First-principles data

Formula; Space group; System; experiment; Method; Remark; Computed E_gap [eV]
O5 Si1 W1; Amm2, #38; -; -; HSE06; -; 0.00
As1 Nb1 P1 Ta1; Pmm2, #25; (001) plane strained biaxially by +1.5%; -; r2SCAN; -; 0.00
barium iron tungsten oxide (Ba₂FeWO₆); Fm3̄m, #225; +2% biaxial strain parallel to (001), zero out-of-plane strain; -; PBE; -; 0.00
NaBiRu2O6; P4mm; -; -; PBE; -; 0.00
RuCo intermetallic; Pm, #6; -; -; r2SCAN; -; 0.00
Ge3 Si5; P4̄3m, #215; 0.5 GPa; -; HSE06; -; 1.03
strontium hafnium lead oxide (Sr₂HfPbO₆); I4/m, #87; -; -; PBEsol; -; 2.42
indium aluminum antimonide (In₂AlSb₃); P3m1, #156; -; -; PBE+D3(BJ); doubtful: the gap is so narrow that the bands may be crossed or inverted; 0.11
Ru2NbCN2; Pm; on the lattice of Ta2NbCN2; -; r2SCAN; -; 0.00
Ag3 B1 O3; R32, #155; uniaxial [0001] strain of +2.4%; -; rSCAN; -; 0.00
FeMnPdNi intermetallic; Pmmm, #47; under uniaxial strain of +2% in the [010] direction, other dimensions fixed; -; PBE; -; 0.00
TiNb₂Mo₅ intermetallic; Cm, #8; (001) plane strained biaxially by -2.4%; -; SCAN; -; 0.00
CdI2-type HfSe₂; -; -; band gap 1.13 eV (CdI2 type, indirect, optical absorption); GW (G0W0@PBE); -; 1.12
3R-MoSe₂; -; (0001) plane strained biaxially by -1%; MoSe2 (R3m): optical gap 1.54 eV (nanostructure, 1 layer, photoluminescence); GW (G0W0@PBE); -; 1.08
Al5 As3 Ga1 P3; P3m1, #156; 2 GPa; -; r2SCAN; -; 1.64
double perovskite Sr₂MgWO₆; I4/m, #87; 20 GPa; Sr2MgWO6 (I4/m) at ambient pressure: optical gap 3.6 eV (at room temperature, from the onset of optical absorption); HSE06@PBE; -; 4.95